{"formula": "CaRh2B2 (calcium rhodium boride)", "sg": "I4/mmm", "xc": "r2SCAN", "volume per atom [A^3/atom]": 14.6, "experiment": "CaRh2B2 (Fddd): volume 14.29 Å³/atom (diffraction)"}
{"formula": "Sc2MgPt4Ga intermetallic", "sg": "R-3m", "xc": "r2SCAN", "volume per atom [A^3/atom]": 16.4}
{"formula": "RhZn8", "sg": "I4/mmm", "xc": "r2SCAN", "volume per atom [A^3/atom]": 13.8}
{"formula": "MgAm2(BO3)2", "sg": "C2/m", "xc": "r2SCAN", "volume per atom [A^3/atom]": 11.4}
{"formula": "Ra2PbSe3 (radium lead selenide)", "sg": "Immm", "xc": "r2SCAN+rVV10", "volume per atom [A^3/atom]": 35.8}
{"formula": "C10H10Br2CdN2S2", "sg": "Fdd2", "xc": "r2SCAN+rVV10", "volume per atom [A^3/atom]": 13.3}
{"formula": "La3SnAs (lanthanum tin arsenide)", "sg": "Pnma", "xc": "r2SCAN+rVV10", "volume per atom [A^3/atom]": 32.0}
{"formula": "MgCo5(P2O7)4", "sg": "P1", "xc": "r2SCAN+U", "volume per atom [A^3/atom]": 11.7}
{"formula": "CsBe2UCl8 (cesium beryllium uranium chloride)", "sg": "R-3", "xc": "r2SCAN+U", "volume per atom [A^3/atom]": 27.6}
{"formula": "Rh3Se4", "sg": "P-1", "xc": "r2SCAN", "volume per atom [A^3/atom]": 18.5}
{"formula": "NiCo2Se4 (nickel cobalt selenide)", "sg": "Fd-3m", "xc": "r2SCAN", "volume per atom [A^3/atom]": 16.9}
{"formula": "Zr2AuAl", "sg": "I4/mmm", "xc": "r2SCAN", "volume per atom [A^3/atom]": 19.2}